Computed values

Task: estimate the SevenNet-l3i5 (machine-learned potential) result for Mn₃ISn₂N (R3m) (remark: doubtful: it relaxed to a cell whose proportions differ from the given one's by over 8%).
Answer: softest optical mode frequency at q = 0 (negative if unstable) 77.30 1/cm

Task: estimate the DFT-PBEsol result for KLuIrO₄ (I4mm).
Answer: heat of formation -1.82 eV atom⁻¹

Q: What does DFT-PBEsol give for KLaCd2O4 (P4/mmm)?
A: The cell length a is 4.296 Å, the c-axis length is 6.946 Å, the ρ is 6.047 g cm⁻³, the nearest-neighbor distance averaged over all atoms is 2.322 Å, the minimum first-shell distance around Cd is 2.172 Å and the longest Cd bond length in the first coordination shell is 2.172 Å.

Task: estimate the optB88-vdW result for LiAg2Al (Fm-3m).
Answer: volume per atom 15.8 A^3/atom
Experimentally, LiAg2Al (Fm-3m) has a volume of 15.74 Å³/atom (diffraction).

Q: What does vdW-DF give for Cu₂ZnHfO₄ (P3̄m1)?
A: The magnetization M is 0.00 μ_B/atom.

Q: What does SevenNet-l3i5 (machine-learned potential) give for Hg₇S₆Se (R3m)?
A: The softest optical mode frequency at q = 0 (negative if unstable) is 14.79 1/cm.

Task: estimate the MACE-MPA-0 (machine-learned potential) result for Sr₄As₂O (I4/mmm).
Answer: bulk modulus 48 GPa

Q: What does DFT-PBEsol give for LaNbN2Br2 (Pmm2) (remark: doubtful: it includes the strain energy of another functional's geometry)?
A: The heat of formation is -1.42 eV atom⁻¹.

Q: What does DFT-HSE06 give for anatase (titanium(IV) oxide)?
A: The theoretical band gap is 3.64 eV.
As measured, it has a band gap of 3.2 eV (anatase, bulk).

Q: What does DFT-PBE give for Sc₂AgSn (F4̄3m)?
A: The softest optical mode frequency at q = 0 (negative if unstable) is 72.23 1/cm.

Task: estimate the HSE06@PBE result for LaBiAl2O6 (P-3m1).
Answer: theoretical band gap 3.29 eV

Q: What does DFT-PBEsol give for NiAg₃In₈ (C2) (-1% uniaxial strain along [001])?
A: The longest In bond length in the first coordination shell is 3.739 Å and the mean lateral strain ε_lat is 0.420 %.